Computed values

r2SCAN run on CuPtAsS₂(130) surface (Cmc2₁) finished: surface energy = 0.73 J/m2
r2SCAN run on CaZrP₂(101̄4) surface (R3̄m) finished: work function = 4.17 eV
r2SCAN run on sulvanite (Cu₃VS₄), neutral copper vacancy, Cu-rich limit finished: formation energy = 1.29 eV
HSE06 run on fergusonite YNbO4 (C2/c) finished: calculated band gap = 5.21 eV; vs observed: optical gap 4.4 eV (at an unstated temperature, from Tauc plots of transmittance, on a single crystal)
r2SCAN run on Na₂CuAl₂ (R3̄m) finished: volume = 25.5 Å³/atom
r2SCAN run on Ni₂ZnP(201) surface (Pnma), without spin polarization finished: surface energy = 1.35 J/m2
r2SCAN run on PbMg₁₇Zn₁₈Se₁₈S₁₈(112̄0) surface (P3m1) finished: surface energy = 0.49 J/m2
r2SCAN run on Hf₃P₂ (Pnma) finished: formation energy = -1.26 eV/atom
r2SCAN+rVV10 run on LiHfON (I4₁md) finished: shear modulus = 105 GPa, Young's modulus = 261 GPa
r2SCAN+rVV10 run on chalcopyrite AgInSe2 (I-42d) finished: density = 5.71 g/cm³, energy above competing phases = -19 meV/atom, cohesive energy = 3.29 eV/atom; vs observed: density 5.81 g/cm³ (chalcopyrite, X-ray), cohesive energy 3.122 eV per atom (mass spectrometry)
r2SCAN+rVV10 run on FeTa₂S₆ (C2/m) (remark: the magnetic order is undecided) finished: net magnetic moment = 0.00 μB/atom
r2SCAN+U run on Y₂CrSbO₇ (Imma) finished: bulk modulus = 193 GPa